First-principles data

revPBE+D3 gives 1:2 ordered perovskite Ba3MgNb2O9 (remark: of the electrons alone, at long wavelengths) a n of 2.20 and a birefringence magnitude of 0.0389.
r2SCAN meta-GGA predicts that Li2GeO3 [Cmc21] (at the r2SCAN+rVV10 geometry) (remark: of the electrons alone, at long wavelengths) has a n of 1.69 and a birefringence magnitude of 0.0354. When Li2GeO3 (Cmc21) is measured, the refractive index is 1.73 (orthorhombic, at 589 nm, single value).
revPBE gives β-Ga2O3 [C2/m] (remark: of the electrons alone, at long wavelengths) a n of 2.06 and a birefringence magnitude of 0.0333. Measurements on Ga2O3 (C2/m) find a refractive index of 1.95 (β, at 589 nm).
r2SCAN meta-GGA gives Bi4Si3O12 [I-43d] (remark: of the electrons alone, at long wavelengths) a n of 1.98 and a birefringence magnitude of 0.000. In experiments on Bi4Si3O12 (I-43d), the refractive index is 2.05 (at 589 nm).
PBE+U predicts that 2H-MoSe2 (remark: of the electrons alone, at long wavelengths) has a n of 3.75 and a birefringence magnitude of 2.32. In the lab, it shows a refractive index of 3.26 (2H, at 400 nm, Kramers-Kronig reflectivity) and a size of the birefringence of 1.44 (layered, uniaxial, at 1550 nm, optically negative, spectroscopic ellipsometry).
r²SCAN with independent particles and G0W0's gap, at long wavelengths predicts that LiIO3 [P63] (on the r2SCAN structure) has a n of 1.85 and a birefringence magnitude of 0.186. Measurements on LiIO3 (P63) find a refractive index of 1.86 (single crystal) and a size of the birefringence of 0.1406 (α, single crystal, at 1060 nm).
r²SCAN0 predicts that baghdadite (Ca3ZrSi2O9) (remark: of the electrons alone, at long wavelengths) has a n of 1.70 and a birefringence magnitude of 0.0243. In the lab, it shows a refractive index of 1.67 (baghdadite, at 589 nm, greatest principal value).
r²SCANh predicts that LiF [Fm-3m] (remark: of the electrons alone, at long wavelengths) has a n of 1.40 and a birefringence magnitude of 0.000. In the lab, it shows a refractive index of 1.39 (average index).
DFT (PBEsol) gives bromargyrite (AgBr) (remark: of the electrons alone, at long wavelengths) a n of 2.56 and a birefringence magnitude of 0.000. As measured, AgBr (Fm-3m) has a refractive index of 2.253 (bromargyrite (halite type), at 589 nm).
HSE06+D3 predicts that zinc-blende InAs [F-43m] (remark: of the electrons alone, at long wavelengths) has a n of 3.36 and a birefringence magnitude of 0.000. As measured, InAs (F-43m) has a refractive index of 3.51 (300 K).
revPBE+D3 predicts that Y3Ga5O12 [Ia-3d] (remark: of the electrons alone, at long wavelengths) has a n of 2.03 and a birefringence magnitude of 0.000. In the lab, it shows a refractive index of 1.93 (single crystal, at 633 nm).
r²SCAN+D3 gives cubic GaSb (remark: of the electrons alone, at long wavelengths) a n of 3.89 and a birefringence magnitude of 0.000. When GaSb (F-43m) is measured, the refractive index is 3.8 (optical region).
BLYP gives K2Mo3O10 [C2/c] (remark: of the electrons alone, at long wavelengths) a n of 1.72 and a birefringence magnitude of 0.102.
r²SCANh predicts that sanbornite (BaSi2O5) (remark: of the electrons alone, at long wavelengths) has a n of 1.60 and a birefringence magnitude of 0.0260. As measured, it has a refractive index of 1.617 (sanbornite (β, orthorhombic), at 589 nm, single value for biaxial crystal).
B3LYP gives rock-salt AgCl [Fm-3m] (remark: of the electrons alone, at long wavelengths) a n of 2.00 and a birefringence magnitude of 0.000. In the lab, it shows a refractive index of 2.071 (at 589.3 nm).
r²SCAN with independent particles and HSE06's gap, at 589 nm predicts that wurtzite GaN (at the r2SCAN geometry) has a n of 2.29 and a birefringence magnitude of 0.0300. Measurements on it find a refractive index of 2.35 (wurtzite, at 1000 nm).
DFT (PBEsol) predicts that rock-salt LiI (remark: of the electrons alone, at long wavelengths) has a n of 2.08 and a birefringence magnitude of 0.000. When it is measured, the refractive index is 1.95 (Eu-activated).
DFT-LDA predicts that LiH [Fm-3m] (remark: of the electrons alone, at long wavelengths) has a n of 2.23 and a birefringence magnitude of 0.000. In the lab, it shows a refractive index of 1.9 (prism indices at 436-589 nm extrapolated to infinite wavelength).
r2SCAN meta-GGA predicts that anglesite (PbSO4) [Pnma] (at the r2SCAN+rVV10 geometry) (remark: of the electrons alone, at long wavelengths) has a n of 1.89 and a birefringence magnitude of 0.0176. In experiments on it, the refractive index is 1.88 (at 589 nm) and the size of the birefringence is 0.017 (anglesite, single crystal, at 589 nm, natural gem crystal).
r²SCANh gives double perovskite Sr2InNbO6 [P21/c] (remark: of the electrons alone, at long wavelengths) a n of 2.03 and a birefringence magnitude of 0.00836.
HSE06+D3 gives CaTa4O11 [P6322] (remark: of the electrons alone, at long wavelengths) a n of 2.09 and a birefringence magnitude of 0.0586.
BLYP gives Mn4Nb2O9 [P-3c1] (remark: of the electrons alone, at long wavelengths) a n of 2.72 and a birefringence magnitude of 0.162.
r²SCAN+D3 gives BaEr2ZnO5 [Pnma] (remark: of the electrons alone, at long wavelengths) a n of 2.05 and a birefringence magnitude of 0.0188.
HSE06 hybrid DFT predicts that CaCuP2O7 [P21/c] (on the r2SCAN+U structure) (remark: on the structure from r²SCAN+U, of the electrons alone, at long wavelengths) has a n of 1.68 and a birefringence magnitude of 0.0586.
B3LYP gives rock-salt NaF (remark: of the electrons alone, at long wavelengths) a n of 1.33 and a birefringence magnitude of 0.000. Experiment gives it a refractive index of 1.327 (298 K).
HSE06 hybrid DFT predicts that BeAl2O4 [Pnma] (remark: of the electrons alone, at long wavelengths) has a n of 1.72 and a birefringence magnitude of 0.00524. Experiment gives it a refractive index of 1.75 (chrysoberyl, at 589 nm, single value) and a size of the birefringence of 0.009 (chrysoberyl, single crystal, at 589 nm).
RPBE predicts that spinel CoCr2O4 (remark: of the electrons alone, at long wavelengths) has a n of 3.21 and a birefringence magnitude of 0.000.
HSE06 hybrid DFT gives orthorhombic TbMnO3 (remark: of the electrons alone, at long wavelengths) a n of 2.19 and a birefringence magnitude of 0.0848.
DFT (PBEsol) predicts that rock-salt RbCl [Fm-3m] (on the r2SCAN+rVV10 structure) (remark: on the structure from r²SCAN+rVV10, of the electrons alone, at long wavelengths) has a n of 1.55 and a birefringence magnitude of 0.000. In experiments on it, the refractive index is 1.49 (rocksalt, single crystal).
RPBE gives alpha-Bi2Mo3O12 (remark: it relaxed far from the starting structure; of the electrons alone, at long wavelengths) a n of 1.93 and a birefringence magnitude of 0.422.
r²SCAN with independent particles and HSE06's gap, at 589 nm gives Sr(NO3)2 [Pa-3] (at the r2SCAN geometry) a n of 1.66 and a birefringence magnitude of 0.000. Experimentally, it has a refractive index of 1.5665 (cubic, at 589 nm).
HSE06+D3 gives rock-salt SrO (remark: of the electrons alone, at long wavelengths) a n of 1.84 and a birefringence magnitude of 0.000. When it is measured, the refractive index is 1.87 (average index).